Calculated properties

In$_6$GaAlN$_8$ (Pm, No. 6) by r2SCAN → a 5.963 angstrom, length of lattice vector b 3.442 angstrom, c-axis lattice parameter 11.22 angstrom
PtPd$_8$Sn$_2$, thin film exposing the (001) face, roughly 12 angstroms thick, using the ordered phase's crystallographic axes by r2SCAN → work function 4.83 eV
natisite-type Na$_2$TiGeO$_5$, Ga incorporated on the Ge sublattice, 1 out of 4 by HSE06 → computed widest band gap in the vicinity of the Fermi level 4.714 eV, computed gap between the highest occupied and lowest unoccupied levels 0.300 eV, total spin magnetic moment of the cell 1 μB, maximum local spin moment 0.183 μB
TaSn2Se6, sheet by vdW-DF3-opt2 → work function 5.48 eV
AgIBr2 (C2/m) by PBEsol → volume per atom 29.9 Å^3/atom
ordered Rb$_{0.4}$Na$_{0.6}$Br (C2/m, No. 12), (010) facet, 8.9 Å thick by r2SCAN+D3(BJ)-ATM → electron affinity (EA) 1.56 eV
SrTa$_2$O$_6$ (C2/m, No. 12) by PBEsol → modulus of rigidity (Hill average) 50.01 GPa, Young's modulus (Voigt–Reuss–Hill average) 128.5 GPa, Poisson's ratio (Voigt–Reuss–Hill average) 0.285, longitudinal sound velocity v$_l$ (polycrystalline) 4.917 km s⁻¹, v$_t$ (polycrystal) 2.697 km s⁻¹, Debye characteristic temperature from elastic data 365.9 K
CoCuInBi (Pmc21), (010) surface, 5.5 Å film by BEEF-vdW → work function 4.50 eV
Ca$_3$CoMnO$_6$ (R$\bar{3}$c, No. 167), neutral O-site vacancy, supercell of 44 atoms by PBEsol → computed gap between the highest occupied and lowest unoccupied levels 0.021 eV
gamma-MnO$_2$ (C2/m, No. 12), (001) facet, 10.5 Å thick by LDA (remark: not the ground state) → electron affinity (EA) 6.92 eV; vs experimental value: MnO2 (β, P42/mnm): electron affinity 5.29 eV (pyrolytic, n-type, high vacuum after heat treatment)
Y$_3$Ag$_2$Al (P4/mmm, No. 123) by PET-OMAD-S (machine-learned potential) (remark: without LO-TO splitting) → top zone-centre optical mode 231 1/cm
TiVO3 (R-3), Co substituting for Ti, 1 in 8 by PBEsol (remark: doubtful) → total spin magnetic moment of the cell 0.458 μB, maximum local spin moment 1.513 μB
LaPtAlSi$_2$ (I4mm, No. 107), (100) facet, 8.7 Å thick by PET-OMAD-S (machine-learned potential) → surface energy γ 1.02 J/m²
Ag$_3$Cu$_4$ (P1, No. 1) by HSE06 → DOS within ~0.4 eV of E$_F$ 0.229 states/eV per atom
In2SnO5 (Cmcm), (001) surface, 15.7 Å film by HSE12 → electron affinity (EA) 4.38 eV
Bi$_2$Se$_3$ (P2$_1$/m, No. 11), (100) facet, 21.7 Å thick by WC → computed band gap 0.99 eV; vs experimental value: bulk Bi2Se3 (rhombohedral tetradymite, R-3m): band gap 0.22 eV (10 K, luminescence)